| crystal | space group | system | theory | remark | result | experiment |
|---|---|---|---|---|---|---|
| cubic aluminium arsenide | - | neutral vacancy on the arsenic sublattice (V_As), calculated in a cell of 32 atoms | PBE+D3(BJ) | - | largest spin moment on one atom 0.037 μB | - |
| Sc2InN3 | C2/m | Pb substituting for In, 25% Pb | DFT-PBEsol | - | lattice constant a 10.67 Å; lattice constant b 3.238 Å; lattice constant c 9.140 Å; mean distance from the doped site to its 6 nearest neighbours 2.410 Å; change in volume per atom 2.272 % | - |
| Li3Cl2Br | P3m1, No. 156 | - | PET-OMat-S (machine-learned potential) | - | elastic constant C44 7.36 GPa | - |
| W3MoGe2Si6 | Imm2, No. 44 | zinc atom occupying a silicon lattice site (Zn_Si) (next to 2 Ge, 3 Si and 5 W), with 16.7% zinc | DFT-PBE | - | lattice constant a 4.594 Å; lattice constant b 4.592 Å; lattice constant c 16.25 Å; mean distance from the doped site to its 10 nearest neighbours 2.684 Å; change in volume per atom 1.344 % | - |
| spinel zinc indate | Fd-3m, No. 227 | - | DFT-PBEsol | doubtful | mean electronic relative permittivity 4.778; long-wavelength refractive index (mean over directions) 2.186 | - |
| In2GaP2As (0 1 0) surface | Imm2, No. 44 | 18.4 Å slab | DFT-PBE | doubtful: it includes the strain energy of another functional's geometry | surface energy 0.6 J/m2 | - |
| Nb | Im-3m | Li substituting for Nb, 1 in 32 | DFT (LDA) | - | substitution energy 1.3 eV | - |
| ThCd2 | - | (11-20) surface slab, about 8 Å thick, with lanthanum in place of the outermost thorium | DFT-PBEsol | doubtful | density of states within about 0.2 eV of the Fermi level 0.949 states/eV per atom | - |
| TiSi | Cmmm | (010) surface, 4.2 Å film | r2SCAN+rVV10 | - | work function 3.7 eV | - |
| InGaSSe | P3m1, No. 156 | two-dimensional (2D) nanosheet, number of layers: 1 | PBE+D3(BJ) | - | mean distance to the nearest neighbour 2.512 Å; height between the outermost atoms 5.053 Å; lattice constant a 3.797 Å | - |
| FeNiB2 | - | (010) surface slab, ~7 Å thick, indexed on the ordered crystal's axes, outermost Fe replaced by Mn | DFT (r2SCAN) | doubtful | work function 4.5 eV | - |
| Na3AgO | Pm-3m, No. 221 | - | DFT (r2SCAN) | - | volume 19 Å³/atom | - |
| ordered Ta0.5Nb0.5C (11-20) surface | R-3m, No. 166 | 7.9 Å slab | DFT-PBE | doubtful: it includes the strain energy of another functional's geometry | surface energy 3.3 J/m2 | - |
| ZrCoH3 (zirconium cobalt trihydride) | Cmcm, No. 63 | (1 0 0) surface, 5.3 Å slab | DFT-PBE | - | distance between the film's outermost nuclei 3.979 Å; shortest distance between two atoms 1.599 Å | - |
| SnGeTe2 | Cm | (010) surface, 10.7 Å film | DFT-PBEsol | - | computed smallest direct gap 0.547 eV | - |
| CsNiCl3-type caesium cadmium bromide | - | gold atom occupying a cadmium lattice site (Au_Cd), 1/6 substitution | WC | - | computed widest gap near the Fermi level 1.454 eV; computed gap between filled and empty levels 0.595 eV | undoped CsCdBr3 (P63/mmc): optical gap 4.1 eV (experimental value quoted from earlier work) |